Calculated properties

HISS predicts that LuFrS$_{2}$ (space group #166) has an elastic stiffness c44 of 27.13 GPa, a Poisson's ratio from the Hill-averaged bulk and shear moduli of 0.243, a longitudinal sound velocity v$_{l}$ (polycrystalline) of 3.625 km s⁻¹, a speed of sound (shear waves, polycrystal) of 2.112 km s⁻¹ and an elastic Debye temperature θ$_{D}$ of 228.4 K.
GGA-PBEsol predicts that TaNO (space group I41md) has an elastic stiffness c44 of 48.09 GPa, a Poisson's ratio from the Hill-averaged bulk and shear moduli of 0.351, a longitudinal sound velocity v$_{l}$ (polycrystalline) of 5.897 km s⁻¹, a speed of sound (shear waves, polycrystal) of 2.827 km s⁻¹ and an elastic Debye temperature θ$_{D}$ of 402.1 K.
SevenNet-0 (machine-learned potential) predicts that WSnZnO$_{6}$ (space group #163) has an elastic stiffness c44 of 82.37 GPa, a Poisson's ratio from the Hill-averaged bulk and shear moduli of 0.324, a longitudinal sound velocity v$_{l}$ (polycrystalline) of 5.852 km s⁻¹, a speed of sound (shear waves, polycrystal) of 2.989 km s⁻¹ and an elastic Debye temperature θ$_{D}$ of 439.6 K.
Experiment gives NbLiO3 (R3c) a Poisson's ratio of 0.25, a longitudinal speed of sound of 6.57 km/s (acoustic velocity for backward Brillouin scattering), a transverse speed of sound of 3600 m/s, or 3.6 km/s (single crystal, quasi-shear wave, about 5 deg from Z axis in Y-Z plane) and a Debye temperature of 571 K (single crystal, from elastic constants, niobium-rich crystal, from measured elastic constants). SevenNet-0 (machine-learned potential) predicts that ilmenite-type NbLiO$_{3}$ has an elastic stiffness c44 of 19.11 GPa, a Poisson's ratio from the Hill-averaged bulk and shear moduli of 0.320, a longitudinal sound velocity v$_{l}$ (polycrystalline) of 5.283 km s⁻¹, a speed of sound (shear waves, polycrystal) of 2.721 km s⁻¹ and an elastic Debye temperature θ$_{D}$ of 399.7 K.
Experimentally, Mn2SrGe2 (I4/mmm) has a Debye temperature of 346 K (polycrystal, calorimetric, linear Cp/T vs T^2 fit below 4 K). SevenNet-l3i5 (machine-learned potential) gives Mn$_{2}$SrGe$_{2}$ (space group #69) (remark: doubtful: it relaxed to a cell whose proportions differ from the given one's by over 8%) an elastic stiffness c44 of 41.27 GPa, a Poisson's ratio from the Hill-averaged bulk and shear moduli of 0.241, a longitudinal sound velocity v$_{l}$ (polycrystalline) of 3.984 km s⁻¹, a speed of sound (shear waves, polycrystal) of 2.325 km s⁻¹ and an elastic Debye temperature θ$_{D}$ of 286.5 K.
PET-OMat-S (machine-learned potential) predicts that Zr2Ti2CN3 (space group R3m) has an elastic stiffness c44 of 156.8 GPa, a Poisson's ratio from the Hill-averaged bulk and shear moduli of 0.252, a longitudinal sound velocity v$_{l}$ (polycrystalline) of 8.408 km s⁻¹, a speed of sound (shear waves, polycrystal) of 4.845 km s⁻¹ and an elastic Debye temperature θ$_{D}$ of 718.1 K.
PET-OMat-S (machine-learned potential) gives Co$_{8}$Mn (space group #139) an elastic stiffness c44 of 116.9 GPa, a Poisson's ratio from the Hill-averaged bulk and shear moduli of 0.286, a longitudinal sound velocity v$_{l}$ (polycrystalline) of 5.442 km s⁻¹, a speed of sound (shear waves, polycrystal) of 2.978 km s⁻¹ and an elastic Debye temperature θ$_{D}$ of 442.6 K.
r2SCAN meta-GGA predicts that InKF$_{3}$ (space group #148) has an elastic stiffness c44 of 6.21 GPa, a Poisson's ratio from the Hill-averaged bulk and shear moduli of 0.390, a longitudinal sound velocity v$_{l}$ (polycrystalline) of 3.481 km s⁻¹, a speed of sound (shear waves, polycrystal) of 1.481 km s⁻¹ and an elastic Debye temperature θ$_{D}$ of 188.6 K.
SevenNet-l3i5 (machine-learned potential) gives ZnPdHo$_{2}$ (space group #123) an elastic stiffness c44 of 16.59 GPa, a Poisson's ratio from the Hill-averaged bulk and shear moduli of 0.389, a longitudinal sound velocity v$_{l}$ (polycrystalline) of 3.326 km s⁻¹, a speed of sound (shear waves, polycrystal) of 1.420 km s⁻¹ and an elastic Debye temperature θ$_{D}$ of 170.5 K.
PET-OMat-S (machine-learned potential) predicts that AlNiScN (space group #129) has an elastic stiffness c44 of 71.72 GPa, a Poisson's ratio from the Hill-averaged bulk and shear moduli of 0.312, a longitudinal sound velocity v$_{l}$ (polycrystalline) of 6.849 km s⁻¹, a speed of sound (shear waves, polycrystal) of 3.580 km s⁻¹ and an elastic Debye temperature θ$_{D}$ of 506.8 K.
MACE-MPA-0 (machine-learned potential) predicts that ZrCd$_{2}$O$_{4}$ (space group #95) has an elastic stiffness c44 of 50.14 GPa, an ω$_{max}$(Γ) of the simulation cell of 620.6 cm-1, a Poisson's ratio from the Hill-averaged bulk and shear moduli of 0.363, a longitudinal sound velocity v$_{l}$ (polycrystalline) of 5.340 km s⁻¹, a speed of sound (shear waves, polycrystal) of 2.478 km s⁻¹ and an elastic Debye temperature θ$_{D}$ of 337.9 K.
PET-MAD-S 1.6 (machine-learned potential) gives MgHf2C (space group R3m) an elastic stiffness c44 of 28.96 GPa, a Poisson's ratio from the Hill-averaged bulk and shear moduli of 0.249, a longitudinal sound velocity v$_{l}$ (polycrystalline) of 4.094 km s⁻¹, a speed of sound (shear waves, polycrystal) of 2.367 km s⁻¹ and an elastic Debye temperature θ$_{D}$ of 298.4 K.
PET-OMAD-S (machine-learned potential) gives SnV$_{8}$ (space group #139) an elastic stiffness c44 of 41.47 GPa, a Poisson's ratio from the Hill-averaged bulk and shear moduli of 0.367, a longitudinal sound velocity v$_{l}$ (polycrystalline) of 5.612 km s⁻¹, a speed of sound (shear waves, polycrystal) of 2.571 km s⁻¹ and an elastic Debye temperature θ$_{D}$ of 358.9 K.
PET-OMat-S (machine-learned potential) gives InCo$_{3}$Sc$_{2}$ (space group #194) an elastic stiffness c44 of 12.95 GPa, an ω$_{max}$(Γ) of the simulation cell of 291.0 cm-1, a Poisson's ratio from the Hill-averaged bulk and shear moduli of 0.382, a longitudinal sound velocity v$_{l}$ (polycrystalline) of 4.738 km s⁻¹, a speed of sound (shear waves, polycrystal) of 2.068 km s⁻¹ and an elastic Debye temperature θ$_{D}$ of 278.0 K.
EAM (force field) predicts that ordered TaW$_{0.2}$Mo$_{0.8}$ (space group #123) has an elastic stiffness c44 of 102.7 GPa, a Poisson's ratio from the Hill-averaged bulk and shear moduli of 0.322, a longitudinal sound velocity v$_{l}$ (polycrystalline) of 4.837 km s⁻¹, a speed of sound (shear waves, polycrystal) of 2.479 km s⁻¹ and an elastic Debye temperature θ$_{D}$ of 323.3 K.
PET-OMat-S (machine-learned potential) gives K2Na2SeTe (space group P4mm) an elastic stiffness c44 of 10.17 GPa, a Poisson's ratio from the Hill-averaged bulk and shear moduli of 0.258, a longitudinal sound velocity v$_{l}$ (polycrystalline) of 3.369 km s⁻¹, a speed of sound (shear waves, polycrystal) of 1.924 km s⁻¹ and an elastic Debye temperature θ$_{D}$ of 198.8 K.